Compound	Space group	Case	measured	Functional	Remark	Calculated VBM–CBM gap [eV]
AgAs₂F₁₂	P-1	-	-	HSE06+D3(BJ)	-	0.00
CNNaO	R3m	at 5 GPa	-	HSE06@PBE	-	6.11
Ir₂Ni	P-3m1	-1% uniaxial strain along [11-20]	-	HISS	-	0.00
F₂H₄P₂Sn	C2/m	-3% biaxial strain in the (001) plane, other dimensions held	-	DD-PBE0	-	2.95
CdPbSe₄Sn₂	Pmmm	+1.12% shear strain between [100] and [010]	-	N12	-	0.00
CuPdSr₂	R3m	-3% biaxial strain in the (11-20) plane	-	HSE06	-	0.00
MgS₃Se₃Zn₅	P3m1	-	-	PBEsol	-	1.61
NaAg2Cl3	Immm	-	-	SCAN0	-	3.56
Au2CuAl	Cmmm	on the lattice of Pd2CuAl	-	r2SCAN+SOC	-	0.00
ordered Cd₀.₇₅Zn₀.₂₅S₀.₂₅Te₀.₇₅	R3m	-	-	HSE06	-	1.15
Cd₂HfZn₃	P4/mmm	on the lattice of Mg2HfZn3	-	r²SCAN	-	0.00
IrScSn	F-43m	-	-	MS2	-	0.00
wolframite-type MoNiO₄	P2/c	-	band gap = 1.7 eV (polycrystal, 295 K, optical reflectance edge)	PBEsol	not the ground state; doubtful: the gap is so narrow that the bands may be crossed or inverted	0.10
Cd3SSe2	Cc	-	-	r2SCAN+rVV10	-	1.11
AsNb₅Sb₅Ta	Imm2	-	-	HSE06	-	0.00
h-InO₃Y	-	-	band gap = 3.8 eV (powder, diffuse reflectance edge)	LDA	-	2.09
LiLa2AuO2Se2	P-4m2	-	-	HSE06	-	2.16
Co₂PdPt₅	I4/mmm	-	-	LDA (VWN)	-	0.00
ordered Si₀.₈₇₅Ge₀.₁₂₅	I-42m	-	-	r²SCAN	-	0.69
AsAuKNa	Ama2	-	-	PBEsol	-	0.79
greenockite (CdS)	-	+3% uniaxial strain along [0001]	unstrained CdS (hexagonal, P63mc): band gap = 2.42 eV	HSE06	-	1.88
MoTa₃W₄	Cmmm	-	-	HISS+SOC	-	0.00
MgNiPtZn	I-4m2	-	-	HSE06	-	0.00
La2PtCuC	P4/mmm	on the lattice of La2CoCuC	-	HSE06	-	0.00